First-principles data

## Al$_{5}$In$_{2}$P$_{5}$Sb$_{2}$ [R3m, #160]
DFT-r2SCAN results
CBM effective mass: 0.39 m_0

## AlB$_{2}$N$_{2}$Sb [Imm2, #44], in the AlB$_{2}$N$_{2}$As lattice
DFT-HSE06 results
electronic density of states near the Fermi level (within about 0.2 eV): 0.144 states/eV per atom

## In2BiS4 [Imma]
DFT-PBEsol results
mean atomic volume: 25.4 Å^3/atom

## CdHgS$_{3}$SeZn$_{2}$ [Cm, #8]
DFT-HSE06 results
ΔE$_{f}$: -0.72 eV/atom

## CuRh$_{2}$Zr [I4/mmm, #139]
SevenNet-0 (machine-learned potential) results
lowest zone-center optical phonon frequency (negative if imaginary): 102.4 cm^-1

## CSScY [P6$_{3}$mc, #186]
PET-OMAD-S (machine-learned potential) results
ΔE$_{f}$: -1.35 eV/atom

## Au6InSb [I4/mmm]
OFR2 results
calculated energy band gap: 0.00 eV

## CoTi$_{5}$ [P4/mmm, #123]
PET-OMat-S (machine-learned potential) results
lowest zone-center optical phonon frequency (negative if imaginary): 93.42 cm^-1

## Cl$_{6}$CsHgTl [P312, #149], uniaxial strain ε = +1% along [11$\bar{2}$0]
DFT-r2SCAN results
strain energy per atom: 0.079 meV/atom
tension-positive uniaxial stress: 0.083 GPa

## chalcopyrite AgAlSe2 [I-42d], -0.5% biaxial strain in the (001) plane
SevenNet-l3i5 (machine-learned potential) results
mean atomic volume: 25.3 Å^3/atom
experiment: unstrained AgAlSe2 (I-42d): volume = 23.83 Å³/atom (diffraction)

## GeO$_{4}$Sr$_{2}$ [I4/mmm, #139]
DFT-r2SCAN results
strong-absorption onset (α = 10 μm⁻¹): 4.653 eV
reflectance at 589 nm: 10.79 %
refractive index n (λ = 589 nm): 1.978
optical extinction coefficient at a wavelength of 589 nm: 0.000
refractive index n (λ = 193 nm): 2.430
optical extinction coefficient at a wavelength of 193 nm: 0.429

## BaMoAsO6 [P-31c]
PET-OMat-S (machine-learned potential) results
K$_{0}$: 95 GPa

## C$_{3}$H$_{5}$NTe$_{2}$ [P$\bar{1}$, #2], in the C$_{3}$H$_{5}$NSe$_{2}$ lattice
rVV10 results
lowest zone-center optical phonon frequency (negative if imaginary): 42.64 cm^-1

## Au$_{2}$CuSb [P4/mmm, #123]
DFT-HSE06 results
electronic density of states near the Fermi level (within about 0.2 eV): 0.288 states/eV per atom
Fermi-surface average of v$_{F}$: 9.559 10⁵ m/s

## O$_{4}$TiZr [C2/m, #12]
DFT-PBEsol results
remark: doubtful
CBM effective mass: 3.57 m_0

## FeInRh$_{2}$ [P4/mmm, #123]
WC results
calculated energy band gap: 0.00 eV

## PbS$_{2}$Sn [Amm2, #38], (001) plane strained biaxially by +1%, remaining dimensions unchanged
r²SCAN+rVV10 results
calculated E$_{g}$ (direct): 1.160 eV

## C$_{4}$Ge$_{3}$Sn [Pm, #6]
GFN1-xTB (tight binding) results
electronic density of states near the Fermi level (within about 0.2 eV): 0.279 states/eV per atom

## AsFO [Cc, #9]
r²SCAN+D3(BJ) results
mean atomic volume: 16.2 Å^3/atom

## Ag$_{2}$Sn [Cmcm, #63]
DFT-r2SCAN results
ρ: 9.328 g/cm³
average nearest-neighbor distance ⟨d$_{NN}$⟩: 2.906 Å
unit-cell edge length a: 8.862 Å
cell parameter along the b axis: 5.072 Å
c-axis lattice parameter: 5.298 Å
mean distance d$_{avg}$ of the 12 nearest atoms from the Sn site: 3.053 Å

## Mo$_{2}$Ta [Fd$\bar{3}$m, #227]
r²SCAN+rVV10 results
calculated energy band gap: 0.00 eV

## O$_{7}$SSn$_{4}$ [R3, #146], sheared by +4.5% between the [0001] and [1$\bar{1}$00] axes
DFT-HSE06 results
calculated energy band gap: 1.46 eV

## MgMnSe2 [P4/mmm], at 10 GPa
DFT-r2SCAN results
remark: not the ground state
magnetic moment: 1.23 Bohr magnetons per atom

## AuCu2AsSe4 [P-42m]
HSE12s results
calculated energy band gap: 0.00 eV

## CrB-type BV, uniaxial strain ε = -0.75% along [100]
DFT-r2SCAN results
mean atomic volume: 8.9 Å^3/atom
experiment: unstrained BV (Cmcm): volume = 9.43 Å³/atom (diffraction)

## GeIBr2 [C2/m], at 2 GPa
HSE06+D3 results
mean atomic volume: 33.7 Å^3/atom

## CuLiO$_{4}$Sr$_{2}$ [P4/mmm, #123], in the LiSr$_{2}$AgO$_{4}$ lattice
GW (G₀W₀@LDA) results
calculated E$_{g}$ (direct): 2.192 eV

## Cu$_{2}$GeHgS$_{2}$SeTe [Cm, #8], in the Cu$_{2}$HgSiSeS$_{2}$Te lattice
DFT-PBEsol results
Hill-averaged shear modulus G$_{H}$: 22.42 GPa
Young's modulus (Voigt–Reuss–Hill average): 61.29 GPa
Voigt-Reuss-Hill Poisson ratio ν$_{VRH}$: 0.367
polycrystalline P-wave velocity: 4.069 km s⁻¹
transverse elastic wave velocity in the polycrystal: 1.864 km s⁻¹
Debye temperature from elastic constants: 224.6 K

## BAlSb2 [Cm]
AM05 results
electronic density of states near the Fermi level (within about 0.2 eV): 0.317 states/eV per atom
Fermi-surface average of v$_{F}$: 8.153 10⁵ m/s

## NiRu$_{9}$ [P$\bar{6}$m2, #187], (0001) plane strained biaxially by -3.6%, remaining dimensions unchanged
DFT-PBEsol results
electronic density of states near the Fermi level (within about 0.2 eV): 0.813 states/eV per atom
strain energy per atom: 98.14 meV/atom
mean in-plane stress (negative in compression): -36.35 GPa

## Au$_{2}$PRbSe$_{4}$ [I222, #23], +2.25% biaxial strain parallel to (001)
DFT-HSE06 results
calculated energy band gap: 2.19 eV

## Pd$_{2}$Si$_{2}$TiZr [P$\bar{4}$m2, #115], 67% unlike-species pairs, P$\bar{4}$m2 ordering
MVS results
calculated energy band gap: 0.00 eV